{"formula": "monoclinic silver antimonate", "sg": "C2/m", "xc": "HSE06 hybrid DFT", "calculated widest band gap in the vicinity of the Fermi level [eV]": 1.741, "calculated energy gap between occupied and unoccupied states [eV]": 1.741, "expt.": "AgSbO3 (ilmenite, R-3): band gap = 2.5 eV (ceramic, 300 K, spectroscopic ellipsometry)"}
{"formula": "tetragonal ordered In₀.₆Al₀.₄N", "sg": "I-4m2", "case": "neutral Al vacancy defect (Vac_{Al}), calculated in a cell of 50 atoms", "xc": "DFT (PBEsol)", "remark": "doubtful", "calculated widest band gap in the vicinity of the Fermi level [eV]": 0.393, "expt.": "In0.6Al0.4N (alloy, P63mc): optical gap = 2.3 eV (film, 298 K, apparent gap, high residual carrier concentration, optical transmittance)"}